Calculated properties

r²SCAN+SOC predicts that a 2D form of orthorhombic ordered W0.5Mo0.5Te2 (space group #31) (4-layer stack) has a work function Φ of 4.49 eV.
DFT-PBEsol predicts that TiSi2-type TiGe2 (100) (film thickness 6.2 Å) has a work function Φ of 4.08 eV.
PBE+D3(BJ) gives the (11-20) surface of Mg2CdZnO4 (space group R-3m) (4.6 Å film) a work function Φ of 4.39 eV.
Experiment gives TiN (Fm-3m) a work function of 3.75 eV. rVV10 gives TiN (110) (film thickness 6.0 Å) a work function Φ of 3.60 eV.
r²SCAN+rVV10 gives tetragonal LaCu2Si2 (100) (space group #139) (film thickness 6.2 Å) a work function Φ of 4.02 eV.
DFT (r2SCAN) predicts that rhombohedral WTiC2 (10-10) (space group #166) (film thickness 5.3 Å) has a work function Φ of 4.45 eV.
As measured, TaN (phase not stated) has a work function of 4.3 eV (film, approximate, gate metal). DFT-PBEsol gives the (10-10) surface of TaN (space group P63/mmc) (5.0 Å film) a work function Φ of 4.55 eV.
DFT-PBEsol predicts that orthorhombic CoNi2Cu (110) (space group #25) (film thickness 4.0 Å) has a work function Φ of 5.12 eV.
revPBE gives Fe substituting for W in a sheet of VWS2Se2 (25% Fe) (remark: doubtful) a work function Φ of 5.56 eV.
DFT-PBEsol predicts that tetragonal Zn3Ge (100) (space group #139) (film thickness 8.1 Å) has a work function Φ of 4.25 eV.
WC gives a 2D form of rhombohedral GeSb2Se2Te2 (space group #160) (2-layer stack) (remark: doubtful) a work function Φ of 5.90 eV.
r²SCAN+rVV10 predicts that a 2D form of rhombohedral ZnIn2S4 (1 monolayer) (remark: doubtful) has a work function Φ of 4.03 eV.
Measurements on WTe2 (Pmn21) find a work function of 4.9 eV ((001) face, laser ARPES). DFT-PBEsol predicts that a sheet of WTe2 (space group Pmn21) (2 layers) has a work function Φ of 4.32 eV.
DFT-PBE predicts that Pt2Mo-type VNi2 (001) (film thickness 18.8 Å) has a work function Φ of 4.51 eV.
AM05 gives the (100) surface of Co2CSe (space group Pmn21) (8.3 Å film) a work function Φ of 5.11 eV.
DFT-PBEsol predicts that a sheet of NbS2 has a work function Φ of 6.11 eV.